DFT results

Task: estimate the r²SCAN result for CuGeLu3S7 (P63) (P = 7.5 GPa).
Answer: volume 18.0 Å³/atom

Q: What does PBEsol give for AlFeSi2 (Cmcm) (+3% axial strain in the [001] direction)?
A: The volume is 13.1 Å³/atom.

Q: What does EAM (force field) give for AlCu7 (P2/m)?
A: The volume is 12.4 Å³/atom.

Q: What does r²SCAN give for AgBaLiSe2 (Cmme)?
A: The volume is 25.1 Å³/atom.

Task: estimate the SevenNet-0+D3(BJ) (machine-learned potential) result for H6Li2Pt (Fm-3m).
Answer: volume 7.7 Å³/atom

Task: estimate the r²SCAN result for Co2NiSi3Ti3 (Cm) ((001)-plane biaxial strain: +0.75%).
Answer: volume 14.4 Å³/atom

Q: What does r²SCAN give for hexagonal close-packed Rh?
A: The volume is 13.8 Å³/atom.
When Rh (Fm-3m) is measured, the volume is 13.75 Å³/atom (diffraction).

Task: estimate the r²SCAN result for BCoMgPt2 (P4/mmm).
Answer: volume 13.2 Å³/atom

Task: estimate the r²SCAN result for CrNb2Ru (Fm-3m).
Answer: volume 15.2 Å³/atom

Q: What does SOGGA give for AlC2HfNb2 (P63/mmc)?
A: The volume is 13.5 Å³/atom.

Q: What does LDA give for L12 Co3Ti ((110)-plane biaxial strain: -3%)?
A: The volume is 10.2 Å³/atom.
Experiment gives unstrained Co3Ti (Pm-3m) a volume of 11.38 Å³/atom (diffraction).

Task: estimate the BEEF-vdW result for NbO4Tl3 (I-42m).
Answer: volume 24.4 Å³/atom